Au2P3 (C2/m, No. 12), +1.5% uniaxial deformation along [001]
functional: PBEsol
E_strained − E_unstrained: 0.819 meV per atom
applied uniaxial stress (σ > 0 for tension): 0.970 GPa

KSr2AsBr2 (P-6m2)
functional: PBEsol
remark: doubtful
εs: 11.5

ordered Sn0.5Si1.5Ge3Pb (P31m, No. 157), biaxially strained by -1.6% in the (0001) plane
functional: PBEsol
calculated energy gap: 0.00 eV

cubic PbTiO3 (Pm-3m)
functional: optB88-vdW
directionally averaged hole effective mass (harmonic mean): 0.454 m_0

nitratine (NaNO3)
functional: PBEsol
K0: 29 GPa
measured: bulk modulus 26.2 GPa

Ta2NbAl9 (Fmmm, No. 69), -0.8% uniaxial deformation along [001]
functional: PET-OMat-S (machine-learned potential)
E_strained − E_unstrained: 0.909 meV per atom
applied uniaxial stress (σ > 0 for tension): -2.230 GPa

AuCuSn2 (R-3, No. 148)
functional: PBE+D3(BJ)
remark: doubtful: it includes the strain energy of another functional's geometry
formation enthalpy: -0.11 eV atom⁻¹

GeSi2N4 (P2_1/m, No. 11)
functional: GFN1-xTB (tight binding)
directionally averaged hole effective mass (harmonic mean): 2.097 m_0

W3S5Se, atomically thin sheet
functional: PBEsol
directionally averaged hole effective mass (harmonic mean): 0.421 m_0

KCo2Zn9 (P6/mmm, No. 191)
functional: PBEsol
cell volume per atom: 17.0 Å3/atom

KGeAsCl2 (P-6m2, No. 187), at p = 1.5 GPa
functional: revPBE
calculated energy gap: 0.00 eV

ordered WS1.5Se0.5 (Cm, No. 8), biaxially strained by +1% in the (100) plane
functional: PBE+D3(BJ)
longest S–X distance (X = first-shell neighbor): 2.420 Å
ε⊥ (normal to the (100) plane): -0.529 %

GeC (P63/mmc)
functional: rev-vdW-DF2
cell volume per atom: 16.2 Å3/atom

ordered Sn0.1Si0.9 (I-4m2, No. 119), +1% uniaxial deformation along [001]
functional: PBEsol
mean lateral strain ε_lat: -0.284 %

In2SiGeO7 (Cm, No. 8), keeping the Y2SiGeO7 lattice
functional: mBJ
remark: doubtful
directionally averaged hole effective mass (harmonic mean): 3.699 m_0

ordered W0.75Mo0.25Se1.5Te0.5 (Pmm2, No. 25)
functional: PBE+D3(BJ)
average electron effective mass: 0.64 m_0

NaCl (P63/mmc), started as wurtzite
functional: PBEsol
calculated energy gap: 4.69 eV
measured: NaCl (Fm-3m): band gap 9.0 eV (approximate, optical absorption)

1T-NbSe2, biaxially strained by -2% in the (0001) plane
functional: rev-vdW-DF2
cell volume per atom: 21.4 Å3/atom
measured: unstrained NbSe2 (P-6m2): volume 21.56 Å³/atom (diffraction)

ordered Cd0.5Hg0.5S0.5Se0.5 (Pmm2, No. 25)
functional: HSE06
calculated energy gap: 0.85 eV

CSi9 (I-4, No. 82)
functional: GLLB-SC
calculated direct gap Eg,dir: 1.689 eV

HfNb2WN4 (Pmm2, No. 25)
functional: PET-MAD-S 1.6 (machine-learned potential)
K0: 258 GPa

Zr6FeTe2 (P-62m, No. 189), +3% uniaxial deformation along [1-100]
functional: PBEsol
cell volume per atom: 20.7 Å3/atom

willemite-II Si3N4, applied [001]–[110] shear of +2.25%
functional: PBE
calculated direct gap Eg,dir: 4.048 eV
measured: unstrained Si3N4 (c (cubic), Fd-3m): band gap 4.8 eV

Ti3Ta3Al2C4 (P3m1, No. 156)
functional: SevenNet-l3i5 (machine-learned potential)
cell volume per atom: 13.1 Å3/atom